- Fe3CrO6 (C2/m, No. 12): r2SCAN+U largest atomic moment 3.91 μB, magnetisation 0.21 T, lead of parallel spins over the best other order -192 meV per magnetic atom
- RbCuCl3 (Pbcn): r2SCAN+rVV10 largest atomic moment 0.58 μB, magnetisation 0.00 T, lead of parallel spins over the best other order -4 meV per magnetic atom
- CsFeP (P4/nmm): r2SCAN largest atomic moment 2.68 μB, magnetisation 0.00 T, size of the spin polarisation at Fermi level 0.0 %, lead of parallel spins over the best other order -282 meV per magnetic atom
- CrGeO4 (I41/a): r2SCAN+U largest atomic moment 1.82 μB, magnetisation 0.41 T, lead of parallel spins over the best other order 35.4 meV per magnetic atom
- Cs4Cu3F8 (I4/mmm, No. 139): PBE largest atomic moment 0.61 μB, magnetisation 0.00 T, lead of parallel spins over the best other order -1 meV per magnetic atom
- Cu2(SO4)3 (R-3): r2SCAN largest atomic moment 1.04 μB, magnetisation 0.23 T, lead of parallel spins over the best other order 8.2 meV per magnetic atom
- GdBiS3 (R3c, No. 161): r2SCAN+rVV10 (remark: the magnetic order is undecided) largest atomic moment 6.96 μB, magnetisation 0.00 T, lead of parallel spins over the best other order 0.0 meV per magnetic atom
- Rh2MnGe (I4/mmm, No. 139): r2SCAN largest atomic moment 3.90 μB, magnetisation 1.05 T, size of the spin polarisation at Fermi level 71 %; vs observed: Rh2MnGe (L2_1 Heusler, Fm-3m): saturation moment per atom 1.16 μB
- GdPtGeH (P-6m2, No. 187): r2SCAN largest atomic moment 6.96 μB, magnetisation 0.00 T, size of the spin polarisation at Fermi level 0.0 %, lead of parallel spins over the best other order -4 meV per magnetic atom
- KFeO2 (Ima2): r2SCAN largest atomic moment 3.48 μB, magnetisation 0.00 T, lead of parallel spins over the best other order -471.2 meV per magnetic atom; vs observed: KFeO2 (Pbca): ordered moment 3.91 μB (for Fe)
- Eu2BN2I (R-3m, No. 166): r2SCAN (remark: the magnetic order is undecided) largest atomic moment 6.70 μB, magnetisation 1.22 T, lead of parallel spins over the best other order 1 meV per magnetic atom
- Ca4FeO5 (Cm, No. 8): r2SCAN+U largest atomic moment 3.34 μB, magnetisation 0.00 T, lead of parallel spins over the best other order -131.2 meV per magnetic atom
- Co2PtCl6 (P-3m1, No. 164): r2SCAN+U (remark: the magnetic order is undecided) largest atomic moment 2.68 μB, magnetisation 0.23 T, lead of parallel spins over the best other order -1 meV per magnetic atom
- CrMnAs (P4/nmm): r2SCAN largest atomic moment 3.67 μB, magnetisation 0.00 T, size of the spin polarisation at Fermi level 0.0 %, lead of parallel spins over the best other order -206.7 meV per magnetic atom; vs observed: ordered moment 3.14 μB (Cu2Sb type, for Mn, M(II) site, mainly Mn)
- ScCo6SiP3 (P-6m2, No. 187): r2SCAN largest atomic moment 0.75 μB, magnetisation 0.00 T, size of the spin polarisation at Fermi level 0.0 %, lead of parallel spins over the best other order -2 meV per magnetic atom
- Bi2NiMnO6 (R-3): r2SCAN+U largest atomic moment 2.80 μB, magnetisation 0.49 T, lead of parallel spins over the best other order 30 meV per magnetic atom; vs observed: Bi2NiMnO6 (monoclinic double perovskite, C2): saturation moment per atom 0.41 μB (ceramic, 5 K, magnetic hysteresis loop)
- NaMoS2 (C2/c, No. 15): r2SCAN largest atomic moment 1.80 μB, magnetisation 0.00 T, lead of parallel spins over the best other order -180 meV per magnetic atom
- Ni2TeO6 (P42/mnm): r2SCAN+U (remark: the magnetic order is undecided) largest atomic moment 1.20 μB, magnetisation 0.26 T, size of the spin polarisation at Fermi level 100 %, lead of parallel spins over the best other order 2 meV per magnetic atom
- GdTl8Ge (Cmcm): r2SCAN (remark: the magnetic order is undecided) largest atomic moment 7.13 μB, magnetisation 0.30 T, size of the spin polarisation at Fermi level 1 %, lead of parallel spins over the best other order 0.0 meV per magnetic atom
- ordered Rb0.5Li0.5FeO2 (P-62c, No. 190): r2SCAN largest atomic moment 3.49 μB, magnetisation 0.00 T, lead of parallel spins over the best other order -451 meV per magnetic atom
- Mn4F13 (P1): r2SCAN+rVV10 (remark: the magnetic order is undecided) largest atomic moment 3.28 μB, magnetisation 0.06 T, lead of parallel spins over the best other order 0.0 meV per magnetic atom
- InCr3V2S8 (Cm, No. 8): r2SCAN (remark: the magnetic order is undecided) largest atomic moment 2.75 μB, magnetisation 0.32 T, size of the spin polarisation at Fermi level 100 %
- Ce3Mo2N6 (I4/mmm): r2SCAN largest atomic moment 0.66 μB, magnetisation 0.00 T, size of the spin polarisation at Fermi level 0.0 %, lead of parallel spins over the best other order -16 meV per magnetic atom
- TlNiCl3 (P63/mmc): r2SCAN+rVV10 largest atomic moment 1.53 μB, magnetisation 0.00 T, lead of parallel spins over the best other order -122 meV per magnetic atom